Simulation summary

[DFT-r2SCAN] orthorhombic BBeFe (No. 63): volume = 8.0 Å³/atom
[DFT-r2SCAN] Mg2NiH4 (I-42m): volume = 9.9 Å³/atom; vs measured: Mg2NiH4 (C2/m): volume 9.81 Å³/atom (diffraction)
[r2SCAN+rVV10] hexagonal CdClHO (No. 186): volume = 14.7 Å³/atom; vs measured: volume 14.87 Å³/atom (diffraction)
[r2SCAN+rVV10] tetragonal Na2O13W4 (No. 119): volume = 13.6 Å³/atom
[DFT-r2SCAN] orthorhombic FeSi2Y (No. 63), no spin: volume = 16.3 Å³/atom
[DFT-PBE] orthorhombic O3SeSr (No. 62): volume = 17.3 Å³/atom; vs measured: O3SeSr (P21/m): volume 15.29 Å³/atom (295 K, diffraction)
[r2SCAN+U] rhombohedral CrO3W (No. 155): volume = 10.8 Å³/atom
[DFT-PBE] orthorhombic As2CdSn (No. 33): volume = 29.4 Å³/atom
[r2SCAN+rVV10] CaMn7O12 (Im-3): volume = 9.9 Å³/atom; vs measured: CaMn7O12 (R-3): volume 10.01 Å³/atom (250 K, diffraction)
[DFT-r2SCAN] monoclinic BH4NaS4 (No. 9): volume = 17.8 Å³/atom
[DFT-r2SCAN] orthorhombic BeLiO4Ru (No. 62): volume = 9.0 Å³/atom
[DFT-r2SCAN] orthorhombic InPt2Sr2 (No. 65): volume = 26.6 Å³/atom; vs measured: InPt2Sr2 (C2/c): volume 24.86 Å³/atom (diffraction)
[r2SCAN+U] monoclinic FeGe2O7Sc (No. 5): volume = 12.0 Å³/atom
[r2SCAN+U+rVV10] VBrF2 (I41/amd): volume = 20.0 Å³/atom
[DFT-r2SCAN] monoclinic Cl7KMo2 (No. 5): volume = 25.0 Å³/atom
[DFT-r2SCAN] Y2Ga3 (Cmcm): volume = 22.1 Å³/atom